When tetragonal BaCu₂GeS₄ (#121) is calculated with AK13, the computed min. direct gap is 1.620 eV. Experimentally, BaCu2GeS4 (P3121) has a band gap of 2.47 eV (powder).
We ran r2SCAN-L on rhombohedral lithium tantalum oxide (Li₇TaO₆) (#146) (+1% equibiaxial strain in (101̄0), other strain components zero) and found that its computed min. direct gap is 4.868 eV.